DFT results

## orthorhombic HfMoSi (space group Pnma)
DFT-PBEsol results
volume: 16.2 Å³ per atom

## rhombohedral Rb₃TaSeTe₃ (space group R3m)
DFT-HSE06 results
volume: 42.9 Å³ per atom

## CuCoRhF6 (space group P312), spins parallel
DFT-PBEsol results
volume: 11.8 Å³ per atom

## tetragonal In₃BiTe₂ (space group I4/mmm)
MACE-MPA-0 (machine-learned potential) results
volume: 31.1 Å³ per atom

## monoclinic HfZr₃Ni₂Ge₂Si₂ (space group Cm)
DFT-r2SCAN results
volume: 16.2 Å³ per atom

## monoclinic ordered Rh₃Al₂.₅Ga₁.₅ (space group Pm)
DFT-r2SCAN results
volume: 14.7 Å³ per atom

## tetragonal B₄P₃Bi (space group I4̄2m)
DFT-PBEsol results
volume: 13.2 Å³ per atom

## tetragonal ZrTi₂Mo (space group P4/mmm)
EAM (force field) results
remark: doubtful: it relaxed to a cell whose proportions differ from the given one's by over 8%
volume: 17.8 Å³ per atom

## L10 FeNi
EAM (force field) results
volume: 10.3 Å³ per atom
expt.: volume = 11.49 Å³/atom (diffraction)

## InAl5As4Bi2 (space group P3m1)
PET-OMAD-S (machine-learned potential) results
volume: 26.3 Å³ per atom

## tetragonal Rh₆MnCuGa₈ (space group I4/mmm)
DFT-PBEsol results
volume: 13.4 Å³ per atom

## ilmenite-type magnesium metagermanate, uniaxial strain ε = +0.5% along [0001]
PET-OMAD-S (machine-learned potential) results
volume: 9.8 Å³ per atom
expt.: unstrained MgGeO3 (R-3): volume = 9.67 Å³/atom (diffraction)